DFT results

compound  symmetry  system  theory  remark  result  experiment
MgZnSi2As4  I-4  Ru on Si's site  r²SCAN, against HSE06's band edges  -  donor transition level below the conduction band minimum 1.53 eV; acceptor level above the VBM 1.37 eV; deepest defect energy level (above the VBM or below the CBM, whichever is closer) 0.44 eV  -
In24RuAs7Se24  P1  -  HSE06 hybrid DFT  -  computed band-gap energy 0.9 eV  -
Fe2CaO4  No. 63  -  r²SCAN+U  -  formation enthalpy -2.2 eV atom⁻¹  Fe2CaO4 (Pnma): formation enthalpy -363.37 kcal/mol (298 K)
TiCuIn  Cmcm  -  r2SCAN meta-GGA  -  formation enthalpy -0.2 eV atom⁻¹  -
Ni3P  I-4  -  the RPA on formation and cohesion (on r²SCAN's orbitals)  -  E_f (RPA) -0.36 eV atom⁻¹; RPA cohesive energy 4.39 eV atom⁻¹  formation enthalpy -52.57 kcal/mol (298 K)
Sc3PTe3  No. 11  -  r²SCAN+rVV10  -  shear modulus μ 34 GPa; Young's modulus E 83 GPa  -
Ni15Co2Sc2  No. 166  -  r2SCAN meta-GGA  -  magnetic moment per atom 0.6 Bohr magnetons per atom  -
Al2IrO6  P321  -  r2SCAN meta-GGA  -  bulk modulus 221 GPa  -
3C-SiC  F-43m  no spin  r2SCAN meta-GGA  -  volume 10 Å³/atom  SiC (F-43m): volume 10.35 Å³/atom (diffraction)
Al3AgAs2Te2  No. 115  face: (1 1 4)  a search for surface states (r²SCAN)  -  computed total in-gap energy width of surface states 0.34 eV; computed in-gap extent of occupied surface states above the bulk VBM 0.00 eV; computed band gap narrowing due to unoccupied surface states 0.34 eV  -
BiSc3Te2  R-3m  -  r2SCAN meta-GGA  -  Wulff-averaged surface energy 0.656 J m-2; fractional area of the dominant set of symmetry-equivalent faces on the Wulff polyhedron 52 %; Wulff shape flatness 1; elongation of the equilibrium morphology 1.19; equilibrium crystal shape (ECS) sphericity Ψ 0.91; formation energy ΔE_f for a 5 nm crystallite -1.042 eV atom⁻¹  -
scheelite-type ZrSiO4  -  -  PBE0  -  magnetic moment per atom 0.0 Bohr magnetons per atom  -
HgZnS2  R3m  (11-20) surface  the study of adsorption in HSE06+D4 (starting from r²SCAN's structures)  at this coverage  H* adsorption energy ΔE_ads (hybrid DFT, HSE06+D4) 0.77 eV  -
MgSb4Se7  No. 164  neutral vacancy on the Sb sublattice, Sb-rich conditions  r²SCAN+rVV10  -  E_form 1.1 eV  -
Sc5SbTe4  No. 166  -  r2SCAN meta-GGA  -  shear modulus μ 39 GPa; Young's modulus E 98 GPa  -
IrTaTi4  No. 12  -  r2SCAN meta-GGA  -  bulk modulus 163 GPa  -
La2C2F  No. 12  -  r2SCAN meta-GGA  -  shear modulus μ 31 GPa; Young's modulus E 81 GPa  -
Nb12Ga3LuO36  No. 8  -  r²SCANh  -  volume 12 Å³/atom  -
ZnNb5Sb2(101) surface  No. 140  -  r2SCAN meta-GGA  -  electron work function 3.9 eV  -
Sc2S3  No. 70  -  r2SCAN meta-GGA  -  calculated density 2.89 g/cm^3; energy above the convex hull of competing phases -126 meV/atom; cohesive energy E_c 5.58 eV atom⁻¹  density 2.917 g/cm³ (x-ray), cohesive energy 5.71 eV per atom (heats of formation)
Hg2Zr(001) surface  No. 139  -  r2SCAN meta-GGA  on (001), nearest to Hg  r2SCAN H2(g) dissociative chemisorption barrier 1.178 eV  -
WO2F2  Pmc21  (100) surface  r²SCAN+rVV10  -  surface formation energy 0.0 J m-2  -
La2Sr2O5  No. 63  -  the study of doping limits (r²SCAN, against HSE06's band edges)  -  p-type doping limit above the VBM 1.54 eV; E_C − E_F at the n-type doping limit 0.16 eV  -
Zn2Mg6Sr  No. 123  -  r²SCAN+rVV10  -  volume 23 Å³/atom  -
AgCuHgSnTe4  I-4  (001) surface  the study of adsorption in HSE06 (starting from r²SCAN+rVV10's structures)  -  energy of sulfur adsorption with the Heyd–Scuseria–Ernzerhof (HSE06) functional 0.49 eV  -
K2NiF4-type PbBa2O4  -  -  r²SCAN+rVV10  -  volume 18 Å³/atom  volume 17.44 Å³/atom (diffraction)
defect chalcopyrite In2ZnSe4  -  -  r²SCAN+rVV10  -  magnetic moment per atom 0.0 Bohr magnetons per atom  -
spinel Al2CdO4  -  -  HSE06 hybrid DFT  -  computed min. direct gap 4.49 eV; computed band gap including spin-orbit coupling 4.49 eV  -
Pt3Rh2Se10  C2/m  (001) surface  r²SCAN+rVV10  -  electron work function 5.8 eV  -
Nd2SiS(010) surface  No. 63  -  r²SCAN+rVV10  -  surface formation energy 0.8 J m-2  -
V2P3O10  No. 11  -  HSE06 hybrid DFT  -  computed min. direct gap 1.72 eV  -
CuGdS2  No. 14  -  r²SCAN+rVV10  the magnetic order is undecided  magnetic moment per atom 0.0 Bohr magnetons per atom  -